## double perovskite Ba2MnWO6 in Fm-3m
mBJ results
remark: not the ground state
maximum atom-resolved spin moment: 4.497 Bohr magnetons
experimental value: ordered moment 4.5 μB (for Mn, give or take 0.1, at 2 K, by neutron diffraction, on a powder)

## CuV2O6 in P-1, +1% uniaxial strain along [001], other dimensions held
DFT (PBEsol) results
maximum atom-resolved spin moment: 0.564 Bohr magnetons
energy difference ΔE with respect to the unstrained lattice: 0.440 meV atom⁻¹
uniaxial stress σ (positive in tension): 1.115 GPa
experimental value: unstrained CuV2O6 (triclinic, P-1): ordered moment 0.72 μB (for Cu, 0 K, powder neutron diffraction with NMR extrapolation)

## NiRe2O8 in P-3m1
RS-DDH results
maximum atom-resolved spin moment: 1.764 Bohr magnetons

## Cu2MnGeS2Te2 in Fmm2
HISS results
maximum atom-resolved spin moment: 4.555 Bohr magnetons

## GdCuO2 in P6_3/mmc
HSE06 hybrid DFT results
maximum atom-resolved spin moment: 6.936 Bohr magnetons

## Sn2Mn2S3Te in Pm
DFT-LDA results
maximum atom-resolved spin moment: 3.304 Bohr magnetons

## Li2CrOF5 in Cm, on the lattice of Li2MoOF5
AM05 results
maximum atom-resolved spin moment: 1.071 Bohr magnetons

## Ni4SnSiO8 in F-43m, at 2 GPa
DFT (PBEsol) results
maximum atom-resolved spin moment: 1.555 Bohr magnetons

## MoVSe4 in P-6m2
HISS results
maximum atom-resolved spin moment: 1.276 Bohr magnetons

## NiO in R-3m
HSE06 hybrid DFT results
maximum atom-resolved spin moment: 1.700 Bohr magnetons
experimental value: ordered moment 2 μB (rhombohedral, for Ni, neutron diffraction)

## HFeO2 in P1
rVV10 results
maximum atom-resolved spin moment: 3.539 Bohr magnetons
experimental value: HFeO2 (Pnma): ordered moment 3.8 μB (powder, for Fe, quoted from Bocquet and Kennedy)

## CsOsF6 in R-3m
SOGGA results
maximum atom-resolved spin moment: 2.164 Bohr magnetons